pyrite-type platinum(IV) oxide, +2.4% biaxial strain in the (111) plane by r2SCAN → length of lattice vector a 4.987 Å, calculated density 12.18 g/cc, mean nearest-neighbour distance 2.025 Å, shortest O–X distance (X in the first shell) 2.015 Å, distance from O to its farthest first-shell neighbor 2.063 Å, (111) out-of-plane strain -1.561 %; vs expt.: unstrained PtO2 (phase not stated): density 10200 kg/m³ (298 K)
TaMoReSe6 in Cm by r²SCAN+D3(BJ) → V/N 20.8 Å3/atom
ordered Mg0.2Cd0.8S0.8Te0.2 in R3m, -1.2% uniaxial strain along [0001] by r2SCAN → total energy per atom referenced to zero strain 0.759 meV atom⁻¹, uniaxial normal stress (compression negative) -0.753 GPa
tribromofluoromethane in Pnma, at 6 GPa by GLLB-SC → theoretical E_g (direct) 4.953 eV
HfPd7 in Fm-3m, at 6 GPa by HSE06 → theoretical band-gap energy 0.00 eV
Li2CdSiSe2Te2 in Fmm2 by PBEsol (remark: without LO-TO splitting) → maximum zone-center phonon frequency (no LO-TO splitting) 404 1/cm
Fe3PtPdNi7 in Fmmm, Fmmm order with 80% unlike pairs by EAM (force field) → ΔE vs. Pmm2 order 4.042 meV atom⁻¹
C48H20Cl4 in P-1, at 2 GPa by HSE06+D3(BJ) (remark: doubtful: the cell isn't fully relaxed; without LO-TO splitting) → maximum zone-center phonon frequency (no LO-TO splitting) 3322 1/cm
Co8Pt3 in C2/m by BEEF-vdW → magnetic moment per atom 1.35 μB/atom
indium in R-3m by PBEsol → V/N 25.6 Å3/atom; vs expt.: In (I4/mmm): volume 26.02 Å³/atom (diffraction)
Hf3TiBi2As2 in P-3m1, P-3m1 order with 50% unlike pairs by r²SCAN+SOC → density of electronic states g(E) within roughly 0.4 eV on either side of the Fermi level 0.345 states/eV per atom
NbMnPtAl in F-43m by OFR2 → magnetic moment per atom 0.19 μB/atom
MnZn3Pt12 in Im-3m by LDA → magnetic moment per atom 0.23 μB/atom
CoAsS in Pmn21 by revTPSS → density of electronic states g(E) within roughly 0.2 eV on either side of the Fermi level 0.069 states/eV per atom
YAgS2 in C2/m by PET-OMAD-S (machine-learned potential) → frequency of the lowest Γ-point optical mode (negative values denote imaginary frequencies) 55.58 1/cm
Sc4SnTe3 in Pm-3m by r2SCAN → formation energy -1.18 eV per atom
Ta4TiC5 in R-3m by vdW-DF3-opt1 → formation energy -0.79 eV per atom
MgAg2F8 in I422 by HSE06 → V/N 13.2 Å3/atom
ordered Mg0.2Cd0.4Zn0.4O in I-4m2, -0.8% biaxial strain in the (001) plane by r2SCAN → length of lattice vector a 3.318 Å, c lattice constant 24.48 Å, calculated density 5.667 g/cc, mean nearest-neighbour distance 2.023 Å, shortest Cd–X distance (X in the first shell) 2.194 Å, distance from Cd to its farthest first-shell neighbor 2.197 Å
MnGa2 in P4/mmm by PBEsol → bulk elastic modulus 113 GPa
PdSn3P4 in Pmm2 by BEEF-vdW → density of electronic states g(E) within roughly 0.4 eV on either side of the Fermi level 0.273 states/eV per atom
MnFe3PdNi3 in Imm2 by OFR2 → density of electronic states g(E) within roughly 0.2 eV on either side of the Fermi level 0.776 states/eV per atom, spin polarisation of the electronic states near the Fermi level -33.61 %, maximum site-projected spin moment 3.210 μ_B
UNi4Zn in F-43m, +0.8% biaxial strain in the (001) plane by r²SCAN+SOC → density of electronic states g(E) within roughly 0.2 eV on either side of the Fermi level 1.225 states/eV per atom, total energy per atom referenced to zero strain 1.242 meV atom⁻¹, average of the two in-plane principal stresses (tension taken as positive) 1.817 GPa
Y2CoIr2Au in C2/m by r2SCAN → density of electronic states g(E) within roughly 0.2 eV on either side of the Fermi level 0.574 states/eV per atom, spin polarisation of the electronic states near the Fermi level -21.36 %, maximum site-projected spin moment 1.870 μ_B
CsCl-type cobalt monosilicide by HSE06 → V/N 10.5 Å3/atom
TlSe-type indium monotelluride, -2.4% biaxial strain in the (100) plane by LDA → theoretical band-gap energy 0.00 eV; vs expt.: unstrained InTe (I4/mcm): band gap 0.22 eV (polycrystal, optical absorption)
cubic perovskite strontium ferrate(IV) in Pm-3m, +2% biaxial strain in the (001) plane by HLE17 → magnetic moment per atom 0.82 μB/atom; vs expt.: unstrained SrFeO3 (Pm-3m): saturation moment per atom 0.7 μB (in a saturating field, 4 K, pulsed-field magnetization along [111])
K2BaIrO4 in I-4m2, -2% biaxial strain in the (001) plane by PBEsol → magnetic moment per atom 0.00 μB/atom
BaSr4Sc in Amm2 by r2SCAN → V/N 49.8 Å3/atom
TaAu2 in Cmmm by r2SCAN → density of electronic states g(E) within roughly 0.2 eV on either side of the Fermi level 0.914 states/eV per atom
cesium lead triiodide in Cmcm, -0.8% biaxial strain in the (001) plane by PBEsol → strong-absorption onset (α = 10 μm⁻¹) 2.476 eV, spectral reflectance at 589 nm 23.34 %, 589 nm refractive index 2.870, extinction coefficient k at 589 nm 0.002, 193 nm refractive index 1.820, extinction coefficient k at 193 nm 1.240; vs expt.: unstrained CsPbI3 (phase not stated): refractive index 2.46 (at 435 nm)
WAu7 in Fm-3m by PBEsol → V/N 16.8 Å3/atom